Simulation summary

With vdW-DF-cx, we obtain for orthorhombic potassium triniobate (space group Cmcm, orthorhombic) a computed direct band gap of 2.72 eV.
With DFT (LDA), we obtain for chalcopyrite cadmium tin phosphide (space group I-42d, tetragonal) a computed direct band gap of 0.35 eV. When it is measured, the band gap is 1.17 eV (chalcopyrite).
Calculations on monoclinic Li<sub>2</sub>SO<sub>4</sub>·H<sub>2</sub>O (space group P2<sub>1</sub>, monoclinic) with HSE06+D3 yield a computed direct band gap of 7.87 eV.
With B3LYP, we obtain for monoclinic Bi3 Cl1 O4 (space group C2/c, monoclinic) (geometry optimized with r2SCAN) a computed direct band gap of 4.08 eV.
With r²SCAN+D4, we obtain for vacancy-ordered double perovskite Cs2TeBr6 (space group Fm-3m) a computed direct band gap of 2.44 eV.
With vdW-DF3-opt2, we obtain for antifluorite potassium telluride a computed direct band gap of 2.11 eV.
With r²SCAN-L, we obtain for chalcopyrite-type zinc germanium phosphide a computed direct band gap of 1.52 eV. In the lab, it shows a smallest direct gap of 2.37 eV (chalcopyrite, 298 K).
Calculations on monoclinic potassium trimolybdate (space group C2/c, monoclinic) with hybrid DFT (HSE06) yield a computed direct band gap of 5.03 eV.
With MS2, we obtain for rock-salt rubidium chloride a computed direct band gap of 5.51 eV. As measured, RbCl (Fm-3m) has a band gap of 8.3 eV.
With r²SCAN0, we obtain for jeppeite (potassium hexatitanate) a computed direct band gap of 5.72 eV. As measured, it has a band gap of 3.5 eV (powder).
Calculations on tetragonal Cl1 Mo1 Na3 O4 (space group P4/nmm, tetragonal) (geometry optimized with r2SCAN) with LAK yield a computed direct band gap of 4.88 eV.
Calculations on rock-salt germanium telluride with HSE06+D3 yield a computed direct band gap of 0.22 eV.
With DFT (r2SCAN), we obtain for aragonite-type strontium carbonate a computed direct band gap of 5.13 eV.
Calculations on orthorhombic B15 Na1 (space group Imma, orthorhombic) with HSEsol yield a computed direct band gap of 0.44 eV.
Calculations on rock-salt strontium oxide (space group Fm-3m, cubic) with r²SCAN0 yield a computed direct band gap of 5.93 eV. Experiment gives SrO (Fm-3m) a smallest direct gap of 5.79 eV (NaCl type, single crystal, 2 K, direct gap at X point).
Calculations on AlI3 (space group P21/c) with HSE06, corrected for spin-orbit coupling yield a computed direct band gap of 4.20 eV.
Calculations on monoclinic Cd1 Na2 S4 Sn1 (space group C2, monoclinic) (geometry optimized at the r²SCAN+rVV10 level) with hybrid DFT (HSE06) yield a computed direct band gap of 2.97 eV.
Calculations on defect chalcopyrite HgIn2Te4 (space group I-4) (on the r2SCAN+rVV10 structure) with QSGW yield a computed direct band gap of 1.64 eV. When it is measured, the band gap is 0.86 eV.
With QSGW with the vertex, we obtain for wurtzite CdSe (space group P63mc) (on the r2SCAN+rVV10 structure) a computed direct band gap of 2.05 eV. In experiments on it, the band gap is 1.74 eV (300 K).
With DFT (PBE), we obtain for orthorhombic Ba3 Ge1 S5 (space group Pnma, orthorhombic) a computed direct band gap of 2.16 eV. In experiments on it, the band gap is 3.0 eV (orthorhombic, single crystal).
With revPBE+D3, we obtain for α-Bi<sub>2</sub>O<sub>2</sub>(SeO<sub>3</sub>) (space group Aem2, orthorhombic) a computed direct band gap of 2.95 eV.
Calculations on SrAl2O4 (space group P21) with r²SCAN0 yield a computed direct band gap of 7.22 eV. When it is measured, the optical gap is 6.5 eV (onset of fundamental absorption in VUV spectra).
With r²SCANh, we obtain for Pb2(VO)3(SeO3)5 (space group Pnma) (on the r2SCAN+U structure) a computed direct band gap of 3.17 eV.
Calculations on monoclinic cadmium tetraphosphide (space group P2<sub>1</sub>/c, monoclinic) (geometry optimized with r2SCAN) with HSE06 with spin-orbit coupling yield a computed direct band gap of 1.21 eV. In the lab, it shows a band gap of 0.91 eV.
With r²SCAN+D4, we obtain for La10OSe14 (space group I41/acd) a computed direct band gap of 1.92 eV.
With RPBE, we obtain for orthorhombic potassium thioantimonate a computed direct band gap of 2.21 eV.
With optB88-vdW, we obtain for monoclinic B3 Cd4 Lu1 O10 (space group Cm, monoclinic) a computed direct band gap of 2.15 eV.
With r²SCAN0, we obtain for orthorhombic dicalcium germanide (space group Pnma, orthorhombic) a computed direct band gap of 1.53 eV.
Calculations on monoclinic K2 S5 Sn2 (space group C2/c, monoclinic) (geometry optimized at the r²SCAN+rVV10 level) with G0W0@r²SCAN yield a computed direct band gap of 3.04 eV.
With G0W0@PBE, we obtain for α-dysprosium(III) sulfide (geometry optimized with r2SCAN) (remark: 4f levels left out) a computed direct band gap of 1.78 eV. In the lab, it shows a band gap of 1.77 eV (orthorhombic).
Calculations on trigonal As2 Mn2 Zn1 (space group P-3m1, trigonal) (geometry optimized with r2SCAN) with TASK yield a computed direct band gap of 1.08 eV.
With HSEsol, we obtain for trigonal selenium (space group P3<sub>2</sub>21, trigonal) a computed direct band gap of 1.93 eV. Experiment gives Se (P3221) a smallest direct gap of 1.95 eV (at an unstated temperature).